HSE06+D3(BJ) run on SbN2F5 in Immm finished: lowest optical-branch frequency at the BZ center (negative for an imaginary mode) = 41.90 cm^-1
HSE06 run on VCuN in #129, at a pressure of 12 GPa finished: mean atomic volume = 9.7 A^3/atom
HSE06 run on HfZrMo₂Si₂ in #8 finished: DOS within ~0.2 eV of E_F = 0.378 states/eV per atom
HSE06 run on CoPt₃ in #12, +3.6% biaxial strain parallel to (001), zero out-of-plane strain finished: calculated band gap = 0.00 eV
PBEsol run on K₂NaPO₄ in #82 finished: heat of formation = -2.24 eV atom⁻¹
PBEsol run on ZrVSb in #139 finished: elastic stiffness c33 = 236.1 GPa, elastic stiffness c44 = 40.93 GPa, Poisson's ratio ν_H in the Hill approximation = 0.337, polycrystalline longitudinal sound velocity = 5.164 km s⁻¹, polycrystalline transverse sound velocity = 2.562 km s⁻¹, θ_D from elastic constants = 321.0 K
PBEsol run on BeLi2Cl4 in I-42m, on the lattice of BeLi2Br4 (remark: without LO-TO splitting) finished: highest phonon wavenumber at q = 0 (without LO–TO splitting) = 510 cm^-1
r2SCAN run on ZrPd₂P₂ in #164 finished: lattice parameter a = 3.902 Å, unit cell dimension c = 6.278 Å, crystallographic density D_x = 7.342 g cm⁻³, average nearest-neighbor distance = 2.439 Å
PBEsol run on TiVNi₆ in #65 finished: θ_D from elastic constants = 521.4 K
HSE06 run on chalcopyrite copper gallium diselenide, under uniaxial strain of +1.6% in the [100] direction (remark: without LO-TO splitting) finished: highest phonon wavenumber at q = 0 (without LO–TO splitting) = 245 cm^-1; vs experiment: unstrained CuGaSe2 (I-42d): highest zone-centre phonon 257 cm⁻¹ (polarised infrared reflectivity)
SOGGA run on Co₃PtSi₈ in #221 finished: compression modulus = 194 GPa
r2SCAN run on CaIrSn in P4/nmm, +3% biaxial strain in the (001) plane (remark: without LO-TO splitting) finished: highest phonon wavenumber at q = 0 (without LO–TO splitting) = 209 cm^-1
PET-OMat-S (machine-learned potential) run on Ti₃ZnC in #221 finished: polycrystalline longitudinal sound velocity = 7.484 km s⁻¹, polycrystalline transverse sound velocity = 4.547 km s⁻¹, θ_D from elastic constants = 613.6 K
r2SCAN run on Y₂MoAl₃ in #166 finished: DOS within ~0.2 eV of E_F = 0.732 states/eV per atom, orientationally averaged unscreened plasma frequency = 3.395 eV, free-carrier plasma energy in the ab plane = 3.303 eV, ħω_p,c = 3.572 eV, orientationally averaged ρλ figure of merit = 16.51 10⁻¹⁶ Ω m², ρλ figure of merit for basal-plane transport = 17.50 10⁻¹⁶ Ω m²
r2SCAN run on MgCu₂SiSe₄ in #121 finished: mean atomic volume = 21.9 A^3/atom; vs experiment: MgCu2SiSe4 (Pmn21): volume 21.98 Å³/atom (293 K, diffraction)
HSEsol run on Cu₂CrScO₄ in #10, with the lattice vectors of Cu₂CrGaO₄ finished: highest spin moment of any atom = 2.848 Bohr magnetons